PtNiGe₂ in #6 (-2.4% (100) biaxial strain) was studied in PET-OMat-S (machine-learned potential), where its average volume per atom equals 15.1 Å³/atom. Within GFN1-xTB (tight binding), In₂GaAlP₄ in #156 is found to have a bulk modulus K of 70 GPa. hexagonal HgO (-1.5% (101̄0) biaxial strain) was studied in HSE06+D3, where its calculated energy band gap equals 2.59 eV. When unstrained HgO (Pnma) is measured, the band gap is 1.9 eV (powder). Within DFT (LDA), HfZrNi₄Si₄ in #65 (remark: doubtful: it includes the strain energy of another functional's geometry) is found to have an enthalpy of formation of -0.87 eV/atom. Within LDA (VWN), In₃AlNAs₃ in #156 (+2.4% (0001) biaxial strain) is found to have a calculated energy band gap of 0.00 eV. PtRhNiAl₃ in #139 was studied in DFT-PBEsol, where its near-Fermi-level density of states (DOS, window half-width ≈ 0.4 eV) equals 0.383 states/eV per atom. Hf₂NbAl in #63 ([001] axis strained uniaxially by -3%) was studied in DFT (r2SCAN), where its maximum first-shell bond length around hafnium equals 3.358 Å and its ⟨ε_⊥⟩ equals 0.978 %. Nb₁₁Ru in #71 ([010] axis strained uniaxially by +1.5%) was studied in DFT (r2SCAN), where its average volume per atom equals 17.6 Å³/atom.